TiO2 (P63/mmc)
functional: optB88-vdW
mean electron effective mass: 1.00 electron masses
experimental value: TiO2 (anatase, I41/amd): electron mass 1 m_e (single crystal)

C15 PuPt2
functional: DFT (PBEsol)
volume: 18 Å³ per atom
experimental value: volume 18.53 Å³/atom (diffraction)

Nb3VO10 (Pm)
functional: DFT (PBEsol)
volume: 13 Å³ per atom

orthorhombic Nb1 V3 (Cmcm, no. 63)
functional: r2SCAN meta-GGA
density: 7.023 g/cm³
mean distance to the nearest neighbour: 2.587 Å
lattice constant a: 6.159 Å
lattice constant b: 8.695 Å
lattice constant c: 4.340 Å
mean distance from the V site to its 8 nearest neighbours: 2.658 Å

Nb6Co7 (R-3m), on the lattice of Nb6Pd7
functional: DFT (PBEsol)
net magnetic moment: 0.2 μB per atom

monoclinic Ag2 Hg1 Pb1 S2 Te2 (C2, no. 5), under uniaxial strain of +2% in the [010] direction, other dimensions fixed
functional: r2SCAN meta-GGA
mean distance to the nearest neighbour: 2.623 Å
shortest distance from Pb to its first shell of neighbours: 2.601 Å
longest distance from Pb to its first shell of neighbours: 2.914 Å

tetragonal Al1 Ni12 P3 (P4/mmm, no. 123), 12 GPa
functional: r2SCAN+rVV10
density of states within about 0.4 eV of the Fermi level: 0.674 states/eV per atom

trigonal Ca1 Mg1 Rh2 Si2 (P-3m1, no. 164)
functional: r2SCAN meta-GGA
formation energy: -0.8 eV per atom